Calculated properties

Q: What does PBEsol give for monoclinic K₂SrCd₂Te₄ in C2/m (remark: doubtful)?
A: The direction-averaged hole mass mh (harmonic mean) is 0.621 m_e.

Q: What does PBEsol give for hexagonal U₂Ta in P6/mmm?
A: The density of states within about 0.2 eV of the Fermi energy is 1.490 states/eV per atom and the ⟨vF⟩ is 2.119 10⁵ m/s.

Task: estimate the PBEsol result for tetragonal TaRu₂Al₅ in I4/mmm.
Answer: elastic modulus C33 207.7 GPa, elastic modulus C44 98.07 GPa, ν (Hill average) 0.254, polycrystalline longitudinal elastic wave velocity vl 6.010 km/s, polycrystalline shear wave velocity 3.450 km/s and ΘD (elastic) 465.3 K

Task: estimate the LDA result for hexagonal HfTiGe in P6̄2m.
Answer: density of states within about 0.2 eV of the Fermi energy 0.544 states/eV per atom

Task: estimate the optB88-vdW result for monoclinic Cd₂HgO₃ in C2/m (same cell size and shape as Mg₂HgO₃).
Answer: density of states within about 0.4 eV of the Fermi energy 0.193 states/eV per atom

Q: What does r²SCAN+D3(BJ) give for NbSnS2Se2 in C2/m (+1.5% shear strain between [010] and [001])?
A: The density of states within about 0.2 eV of the Fermi energy is 0.418 states/eV per atom, the total energy per atom referenced to zero strain is 0.717 meV/atom and the τ_shear is 0.648 GPa.

Task: estimate the r²SCAN result for rhombohedral HgGa₄As₄S in R3m (+2.4% equibiaxial strain in (101̄0)) (remark: doubtful: the gap is so narrow that the bands may be inverted).
Answer: direction-averaged hole mass mh (harmonic mean) 0.068 m_e

Task: estimate the LDA result for Re3S2Se2Te2 in P3m1 (remark: doubtful: it includes the strain energy of another functional's geometry).
Answer: ΔHf -0.1 eV/atom

Task: estimate the r²SCAN+D3(BJ) result for rhombohedral CB₄Cl₆O in R3m ([112̄0], [0001] shear strain component = +3%).
Answer: total energy per atom referenced to zero strain 0.232 meV/atom and τ_shear 0.115 GPa

Q: What does HSE06 give for orthorhombic BaNb₂O₆ in Pmma (+1.6% biaxial strain parallel to (010), zero out-of-plane strain)?
A: The calculated Eg is 3.2 eV.
In experiments on unstrained BaNb2O6 (C2221), the band gap is 3.77 eV (powder, diffuse reflectance).

Q: What does AM05 give for NbCo2 in P63/mmc (-0.5% uniaxial strain along [0001])?
A: The total magnetic moment per atom is 0.3 μ_B/atom.

Q: What does r²SCAN give for orthorhombic YZnGa in Imm2?
A: The density of states within about 0.2 eV of the Fermi energy is 0.568 states/eV per atom.

Task: estimate the rSCAN result for cubic RbVBr₆ in F4̄3m.
Answer: mean atomic volume 35 Å³/atom

Q: What does PBEsol give for hexagonal ReFeGe in P6₃/mmc?
A: The ΔHf is 0.2 eV/atom.

Q: What does r²SCAN give for orthorhombic La₃Ni₂Ge₂ in Immm?
A: The density of states within about 0.2 eV of the Fermi energy is 0.760 states/eV per atom.

Q: What does HSE06 give for tetragonal Na₃CrO₈ in I4̄2m?
A: The largest single-site spin moment (m_max) is 1.130 μB.

Q: What does LDA give for monoclinic Ta₃SnC₄ in Pm?
A: The density of states within about 0.2 eV of the Fermi energy is 0.480 states/eV per atom.

Task: estimate the r²SCAN+D3(BJ) result for monoclinic C₄H₈N₁₂O₆ in P2₁/c.
Answer: direction-averaged hole mass mh (harmonic mean) 2.730 m_e

Q: What does r²SCAN give for tetragonal TaMnPd₂ in I4/mmm (remark: not the ground state)?
A: The density of states within about 0.2 eV of the Fermi energy is 0.634 states/eV per atom, the ⟨vF⟩ is 4.238 10⁵ m/s, the spin polarization P close to the Fermi level is -52.69 % and the largest single-site spin moment (m_max) is 3.647 μB.

Task: estimate the LDA result for rhombohedral ZrTeHI in R3m.
Answer: direction-averaged hole mass mh (harmonic mean) 0.601 m_e

Q: What does SCAN give for tetragonal ordered LaAs₀.₈Sb₀.₂ in I4/mmm (+1.5% equibiaxial strain in (001))?
A: The density of states within about 0.2 eV of the Fermi energy is 0.052 states/eV per atom.

Q: What does HSE06 give for trigonal InB₂N₂Sb in P3m1 (remark: doubtful: it includes the strain energy of another functional's geometry)?
A: The ΔHf is 0.5 eV/atom.

Task: estimate the HSE06 result for ZrNiCuSi2 in I-4m2.
Answer: mean atomic volume 14 Å³/atom

Q: What does HSE06 give for Co2B in I4/mcm (at 5 GPa)?
A: The density of states within about 0.2 eV of the Fermi energy is 0.192 states/eV per atom, the spin polarization P close to the Fermi level is -22.41 % and the largest single-site spin moment (m_max) is 1.644 μB.
In experiments on Co2B (tetragonal CuAl2-type, I4/mcm) at ambient pressure, the ordered moment is 0.8 μB (for Co).